Simulation summary

PBEsol run on SrTi3O7 [P2_1/m], -1% strain applied along the [100] axis finished: theoretical band gap = 2.44 eV
optB88-vdW run on RbGeO [I4/mmm], at p = 1 GPa finished: density of states within about 0.2 eV of the Fermi level = 0.186 states/eV per atom
WC run on PbMn2F6 [P-31m], same cell size and shape as PbCo2F6 finished: largest spin moment on one atom = 4.554 μB
r2SCAN+D3(BJ) run on HI3 [P2_1/m], at p = 4.5 GPa finished: volume = 28.6 Å³ per atom
GFN1-xTB (tight binding) run on TaW4S9Te [R3m] finished: theoretical band gap = 0.00 eV
PBEsol run on RbKZnTe [F-43m], same cell size and shape as RbKHgTe finished: theoretical band gap = 1.69 eV
rev-vdW-DF2 run on simple cubic Bi [Pm-3m] finished: bulk modulus = 45 GPa; vs measured: Bi (R-3m): bulk modulus 30 GPa
PBEsol run on C (carbon) [P4_32_12] finished: elastic Debye temperature = 2165 K; vs measured: C (diamond): Debye temperature 2230 K (low temperature limit)
HSE06 run on Pt3Rh3Al2 [Pmmm] finished: density of states within about 0.2 eV of the Fermi level = 0.455 states/eV per atom
DSH run on CaPbF6 [R-3] finished: theoretical band gap = 7.06 eV
r2SCAN run on V5Te4 [I4/m], at p = 3 GPa (remark: doubtful) finished: change in volume = -5.359 %
LDA run on PtFeCo6 [Cmmm] finished: density of states within about 0.2 eV of the Fermi level = 1.207 states/eV per atom, spin polarisation near the Fermi level = -53.31 %, largest spin moment on one atom = 2.508 μB
PBEsol run on Zr2VN3 [Immm], -0.5% uniaxial strain along [100] finished: lattice constant a = 3.112 Å, lattice constant b = 4.466 Å, lattice constant c = 9.359 Å, density = 7.030 g/cm³, mean distance to the nearest neighbour = 2.171 Å, shortest distance from Zr to its first shell of neighbours = 2.187 Å
WC run on Ni5S [C2/m] finished: volume = 10.7 Å³ per atom
SevenNet-0 (machine-learned potential) run on corundum-type Mg4Ta2O9 finished: volume = 11.1 Å³ per atom; vs measured: volume 10.82 Å³/atom (diffraction)
PBEsol run on Ag2ZnSnS4 (silver zinc tin sulfide) [P2] finished: formation energy = -0.28 eV per atom